crystal  space group  case  functional  remark  top zone-centre optical mode [cm-1]  expt.
pyrochlore Lu2Zr2O7  Fd-3m  -  PBEsol  without LO-TO splitting  774  -
AlGa$_3$N$_4$  P3m1  under uniaxial strain of +2% in the [0001] direction  PBE  without LO-TO splitting  718  -
RuIrPtNi  Pmmm  -  SevenNet-0 (machine-learned potential)  without LO-TO splitting  193  -
hieratite (potassium fluorosilicate)  -  under uniaxial strain of -1.5% in the [111] direction  r2SCAN  without LO-TO splitting  734  unstrained K2SiF6 (Fm-3m): highest zone-centre phonon = 740 cm⁻¹ (powder, infrared absorption in Nujol mull)
Ca$_2$O$_6$SnZr  Pmm2  -  MACE-MPA-0 (machine-learned potential)  without LO-TO splitting  735  -
B1 aluminum nitride  -  -  PBE  without LO-TO splitting  442  AlN (F-43m): highest zone-centre phonon = 646 cm⁻¹ (film, infrared spectroscopic ellipsometry)
ilmenite LN  -  -  SevenNet-0+D3(BJ) (machine-learned potential)  without LO-TO splitting  764  highest zone-centre phonon = 738 cm⁻¹ (powder, Raman scattering)
AgIn$_2$LiTe$_4$  I-4  -  PBEsol  without LO-TO splitting  325  -